DFT results

compound  space group  system  method  result  lab value
In5Al2P4As3  R3m  +1.6% biaxial strain in the (0001) plane  HSE06  theoretical lowest direct bandgap 1.222 eV; total energy per atom referenced to zero strain 5.793 meV atom⁻¹; ⟨σ∥⟩ (tension positive) 2.247 GPa  -
Ca2SnTe3  Immm, no. 71  [010] axis strained uniaxially by -2%  HSE06  theoretical lowest direct bandgap 1.551 eV  -
Mg3N2  P63/mmc, no. 194  +1% (0001) biaxial strain  mBJ  theoretical lowest direct bandgap 2.590 eV  unstrained Mg3N2 (Ia-3): band gap = 2.8 eV
CdMg4O5  I-4m2, no. 119  under +4.5% shear between [001] and [100]  r2SCAN+D4  theoretical lowest direct bandgap 2.353 eV  -
davemaoite (CaO3Si)  Pm-3m, no. 221  +3% (110) biaxial strain  HSE06  theoretical lowest direct bandgap 5.948 eV; total energy per atom referenced to zero strain 27.02 meV atom⁻¹; ⟨σ∥⟩ (tension positive) 15.07 GPa  -
AlCLaN2O2  P3m1, no. 156  -  PBEsol  theoretical lowest direct bandgap 3.004 eV  -
As5Ga4In  Imm2, no. 44  -  LC-ωPBE  theoretical lowest direct bandgap 5.251 eV  Ga0.8In0.2As (alloy, F-43m): band gap = 1.13 eV (film, 300 K, direct, epitaxial single crystal on (100) GaAs, n = 1e17 to 1e18 cm-3, electroreflectance)
red P2Zn  -  under +1.5% shear between [001] and [100]  DD-r2SCANH  theoretical lowest direct bandgap 2.358 eV  unstrained P2Zn (P43212): smallest direct gap = 2.46 eV (at an unstated temperature)
SSe5Sn2Zr  P3m1, no. 156  fixed TiSn2SSe5 cell  HSE06  theoretical lowest direct bandgap 1.542 eV  -
CsI6LuRb2  R3, no. 146  -  r2SCAN+D3(BJ)  theoretical lowest direct bandgap 4.377 eV  -
BaCuS3Y  Cmcm, no. 63  -  r2SCAN  theoretical lowest direct bandgap 1.591 eV  -
chalcopyrite AgGaTe2  -  -  GW (G₀W₀@HSE06)  theoretical lowest direct bandgap 1.422 eV  band gap = 1.35 eV (chalcopyrite)
AsBaFZn  P4/nmm, no. 129  -  r2SCAN  theoretical lowest direct bandgap 0.588 eV  -
C3HfSi2  P3m1, no. 156  -  HSE06  theoretical lowest direct bandgap 1.789 eV  -
tungstenite (S2W)  P63/mmc, no. 194  +2.25% strain along the [11-20] axis, no transverse cell relaxation  HSE06+D3(BJ)  theoretical lowest direct bandgap 2.078 eV  unstrained S2W (P63/mmc): smallest direct gap = 2.0 eV (300 K, A exciton transition energy, exciton binding not added)
CsKTe  R-3m, no. 166  -  HSE06  theoretical lowest direct bandgap 2.823 eV  -
CaFe2S4  I4/m  -  HSE06  theoretical lowest direct bandgap 2.753 eV; maximum local spin moment 3.759 μ_B  -
Pb4S3Se2Zn  I4mm, no. 107  fixed Pb4CdS3Se2 cell  PBEsol  theoretical lowest direct bandgap 0.825 eV  -
O3Te  R-3c, no. 167  (11-20) in-plane biaxial strain of -4.5%, no out-of-plane cell relaxation  evGW0@PBEsol  theoretical lowest direct bandgap 4.191 eV  -
CsNaCdO2  C2/m  -  CAM-B3LYP  theoretical lowest direct bandgap 5.645 eV  -
CdGaNaTe3  Cm, no. 8  -  r2SCAN  theoretical lowest direct bandgap 0.885 eV  -
chalcopyrite CuInS2  I-42d  -  vdW-DF  theoretical lowest direct bandgap 0.382 eV  band gap = 1.53 eV (chalcopyrite)
chalcopyrite AgInS2  I-42d  -  HISS  theoretical lowest direct bandgap 2.089 eV  band gap = 1.87 eV (chalcopyrite, 300 K)
Mg2Cd2SSe3  P3m1  -  r2SCAN+D4  theoretical lowest direct bandgap 1.815 eV  -